DFT results

Within DFT-PBEsol, AgCdSbO4 in I-4 (remark: doubtful: two programs disagree under PBEsol) is found to have a volume of 18 Å³/atom.
Within PET-OMAD-S (machine-learned potential), LuSc2InN4 in I4/mmm is found to have a volume of 12 Å³/atom.
NaZr₂BiTe₂ in No. 166 (at a pressure of 3 GPa) was studied in DFT-PBEsol, where its volume equals 26 Å³/atom.
Within r2SCAN+D3(BJ), CdZnS₂ in No. 31 is found to have a volume of 22 Å³/atom.
SnAs₂O₆F₂ in No. 164 was studied in r2SCAN+D3(BJ), where its volume equals 14 Å³/atom.
Ga₂AlP₂N in No. 44 was studied in DFT-PBEsol, where its volume equals 17 Å³/atom.
Pd₃Zn in No. 221 (under biaxial strain of -1.5% in the (001) plane) was studied in DFT-HSE06, where its volume equals 15 Å³/atom.
Cd₃Zn₃S₅Te in No. 156 was studied in SevenNet-0 (machine-learned potential), where its volume equals 24 Å³/atom.
CsK₂I₃ in No. 164 was studied in DFT-PBEsol, where its volume equals 47 Å³/atom.
Within PET-OMat-S (machine-learned potential), MoPt3 in Pmmn (-1.6% biaxial strain in the (100) plane) is found to have a volume of 15 Å³/atom.
Within PET-OMat-S (machine-learned potential), Cu2InGaTe4 in I-42m is found to have a volume of 30 Å³/atom.
Within mBEEF, Sc₃HfSb₂C₂ in No. 156 is found to have a volume of 18 Å³/atom.
Within DFT (LDA), InAl₃NAs₃ in No. 156 is found to have a volume of 20 Å³/atom.
Within EAM (force field), ZrTi₃Pd₂ in No. 38 is found to have a volume of 18 Å³/atom.
La₂NCl in No. 166 was studied in DFT-r2SCAN, where its volume equals 22 Å³/atom.
Within r2SCAN+rVV10, Ti₃ReNi₂ in No. 123 (uniaxial strain ∥ [100]: +1.5%) is found to have a volume of 14 Å³/atom.
YAl₂ in No. 191 was studied in DFT-PBEsol, where its volume equals 20 Å³/atom.
Within PET-OMAD-S+D3(BJ) (machine-learned potential), InGaSe2 in Cm (remark: doubtful: it relaxed to a cell whose proportions differ from the given one's by over 8%) is found to have a volume of 24 Å³/atom.
Within CHGNet 0.3.0 (machine-learned potential), Ni₂Al in No. 140 (at a pressure of 8 GPa) is found to have a volume of 12 Å³/atom.
HfAu₄Zn in No. 2 was studied in DFT-HSE06, where its volume equals 18 Å³/atom.
Within r2SCAN+D3(BJ), Ti₂CuAl₃ in No. 166 (under biaxial strain of +0.75% in the (112̄0) plane) is found to have a volume of 15 Å³/atom.
In experiments on BN (F-43m), the volume is 5.91 Å³/atom (diffraction). r-BN in No. 160 was studied in r2SCAN+rVV10, where its volume equals 9 Å³/atom.
KTiF₂Br₂ in No. 123 was studied in DFT-r2SCAN, where its volume equals 23 Å³/atom.
Within DFT-HSE06, SrLaAgSSe2 in Cmcm is found to have a volume of 26 Å³/atom.